Crystal & Space group & System & Theory & Remark & Result & measured \\
\hline
ottemannite Sn2S3 & - & - & DFT-PBEsol & - & formation energy from the elements -0.4 eV per atom & formation enthalpy -63 kcal/mol (298 K) \\
C2 La1 Ni1 & Amm2 & - & r2SCANh & - & a 3.999 Å; cell parameter along the b axis 4.524 Å; lattice parameter c 6.126 Å & a = 3.956, b = 4.563, c = 6.204 Å (on the paper's own axes) \\
Ca1 Fe1 O6 Si2 & C2/c & - & DFT (LDA) & - & a 9.822 Å; cell parameter along the b axis 8.688 Å; lattice parameter c 5.116 Å; unit-cell angle β 103.64 ° & a = 9.851, b = 9.021, c = 5.252 Å (powder XRD, on the paper's own axes) \\
tolbachite (CuCl2) & C2/m & - & DFT-HSE06 & - & spin moment of copper 0.65 μB & ordered moment 0.5 μB (monoclinic layered, for Cu, 2 K, neutron powder diffraction) \\
hawleyite (CdS) & - & - & r2SCAN+rVV10 & - & rigidity modulus μ of the isotropic aggregate 16.1 GPa; E (polycrystalline average) 44.4 GPa; polycrystalline Poisson's ratio ν 0.383; C11 74.3 GPa; C12 57.4 GPa; C13 57.4 GPa & CdS (P63mc): shear modulus 15 GPa, Poisson's ratio 0.364 (isotropic average of measured elastic constants); CdS (hexagonal, P63mc): Young's modulus 42 GPa (polycrystal, 293 K) \\
LuCo3 & R-3m & - & HSE06+D3 & - & a 5.060 Å; lattice parameter c 23.443 Å & a = 4.955, c = 24.101 Å (PuNi3 type, X-ray diffraction) \\
zinc blende HgSe & - & - & optB88-vdW & - & a 6.247 Å & a = 6.085 Å (zincblende, 293 K) \\
As2 Br3 Cd4 & Pa-3 & - & DFT (LDA) & - & formation energy from the elements -0.4 eV per atom & - \\
MAX-phase Cr2AlC & - & - & rVV10 & - & spin moment of chromium 0.53 μB; spin moment of carbon 0.02 μB & - \\
chalcopyrite CuAlSe2 & I-42d & - & PBE0 & - & formation energy from the elements -0.8 eV per atom & - \\
orthorhombic perovskite TbFeO3 & - & structure from r2SCAN with the rVV10 vdW correction & DFT-HSE06 & on the structure from r²SCAN+rVV10, of the electrons alone, at long wavelengths & refraction index 2.24; birefringence magnitude 0.0473 & - \\
3C-SiC & F-43m & - & r2SCANh & - & a 4.348 Å & a = 4.359 Å (3C cubic zincblende, powder diffraction reference card) \\
B6 Y1 & Pm-3m & - & MS2 & - & rigidity modulus μ of the isotropic aggregate 83.7 GPa; E (polycrystalline average) 218 GPa; polycrystalline Poisson's ratio ν 0.300; C11 488 GPa; C12 27.8 GPa; C13 27.8 GPa & Young's modulus 383 GPa \\
Ba2Cu3O4Cl2 & I4/mmm & - & HSEsol & - & spin moment of copper 0.71 μB & ordered moment 0.61 μB (for Cu, 5 K, neutron powder diffraction) \\
Sb2O3 & Fd-3m & - & DFT-r2SCAN & - & a 11.303 Å & a = 11.14 Å (senarmontite) \\
rutile FeF2 & P42/mnm & - & BEEF-vdW & - & bulk elastic modulus 88 GPa & bulk modulus 100 GPa (rutile, single crystal, 298 K, isothermal, high-pressure X-ray diffraction) \\